DFT results

formula, symmetry, system, lab value, functional, remark, result
tetragonal BiZrEr, "P4/nmm, No. 129", under an applied pressure of 3 GPa, -, DFT (PBEsol), -, volume 25.3 Å³/atom
orthorhombic Mn2SrN3, "Cmcm, No. 63", same cell size and shape as BaMn2N3, -, r2SCAN meta-GGA, -, mean distance to the nearest neighbour 2.001 Å; mean distance from the Sr site to its 18 nearest neighbours 3.293 Å
monoclinic NaBiTi2O6 (sodium bismuth titanate), "C2/m, No. 12", -, "Bi0.5Na0.5TiO3 (rhombohedral perovskite, R3c): band gap 3.3 eV", ωB97X, -, calculated band gap 8.56 eV
monoclinic SnAu6Sr2, "C2/m, No. 12", -, -, SOGGA11, doubtful: it relaxed to a cell whose proportions differ from the given one's by over 8%, density of states within about 0.2 eV of the Fermi level 0.361 states/eV per atom
tetragonal NiPt2Lu, "P4/mmm, No. 123", -, -, r2SCAN+SOC, -, net magnetic moment 0.14 μB/atom
zeta′-SnAu5, -, "(0001)-plane biaxial strain: +3%, cell clamped out of plane", -, HSE06 hybrid DFT, "doubtful: the k-mesh, or the interpolation on it, may be too coarse", density of states within about 0.2 eV of the Fermi level 0.260 states/eV per atom; energy relative to the unstrained cell 24.79 meV/atom
monoclinic C22H14N2, "P21/c, No. 14", -, -, HSE06+D3, -, shortest distance from C to its first shell of neighbours 1.078 Å; longest distance from C to its first shell of neighbours 1.446 Å
tetragonal ordered Ta0.625Nb0.375, "P4/mmm, No. 123", "(001)-plane biaxial strain: +1.5%, cell clamped out of plane", -, WC, -, calculated band gap 0.00 eV
monoclinic Pd5Si2, "C2/c, No. 15", under an applied pressure of 4 GPa, -, MACE-MPA-0 (machine-learned potential), -, volume 14.6 Å³/atom
monoclinic TiCaAs2O8, "C2/m, No. 12", -, -, HSE06+BSE, -, binding energy of the lowest direct exciton 0.867 eV; reflectance at 589 nm 11.34 %; refractive index at 589 nm 2.016
monoclinic AgLi2AsSeS3, "Cm, No. 8", "biaxial ε∥ = +2.4%, (100) plane", -, DFT (PBEsol), -, volume 21.8 Å³/atom
trigonal HgCdSSe, "P3m1, No. 156", "biaxial ε∥ = -0.8%, (0001) plane", -, PBEsol+D3(BJ), -, "energy relative to the unstrained cell 0.825 meV/atom; mean in-plane stress, positive in tension -0.625 GPa"